Computed values

compound	symmetry	measured	theory	result
LuCoC2	Amm2, No. 38	a = 3.423, b = 4.489, c = 5.992 Å (orthorhombic CeNiC2-type, 298 K, Amm2 setting, single crystal XRD, on the paper's own axes)	rVV10	unit-cell edge length a 3.466 Å; b-axis lattice constant 4.492 Å; cell length c 6.003 Å
RbBi2	Fd-3m	a = 9.609 Å (C15)	BEEF-vdW	unit-cell edge length a 9.809 Å
cubic RbBH4	F-43m, No. 216	-	revPBE+D3	unit-cell edge length a 6.952 Å
C14 ZrAl2	P6_3/mmc, No. 194	a = 5.282, c = 8.748 Å (Zn2Mg type)	AM05	unit-cell edge length a 5.255 Å; cell length c 8.694 Å
spinel CdCr2Se4	Fd-3m, No. 227	a = 10.74 Å (diffraction)	GGA-PBEsol	unit-cell edge length a 10.685 Å
pyrite-type RuS2	Pa-3, No. 205	a = 5.6 Å (pyrite, 298 K, X-ray diffraction)	OFR2	unit-cell edge length a 5.616 Å
eta-TiNi3	-	a = 5.109, c = 8.319 Å (D0_24, 74.77 at.% Ni)	r2SCANh	unit-cell edge length a 5.030 Å; cell length c 8.219 Å
TmIn3	Pm-3m, No. 221	a = 4.455 Å (diffraction)	HSE	unit-cell edge length a 4.592 Å
Cs2CrO4	Pnma	a = 8.363, b = 6.226, c = 11.135 Å (diffraction, on the paper's own axes)	r²SCAN	unit-cell edge length a 8.452 Å; b-axis lattice constant 6.295 Å; cell length c 11.216 Å
rutile TiO2	P42/mnm	a = 4.59 Å (tP6)	PBE+D3	unit-cell edge length a 4.608 Å; cell length c 2.954 Å
CsCl-type RuGa	-	a = 3.01 Å (CsCl type)	RPBE	unit-cell edge length a 3.048 Å
chalcopyrite CdSiAs2	I-42d, No. 122	a = 5.884, c = 10.882 Å (chalcopyrite, 298 K)	r²SCAN	unit-cell edge length a 5.918 Å; cell length c 10.937 Å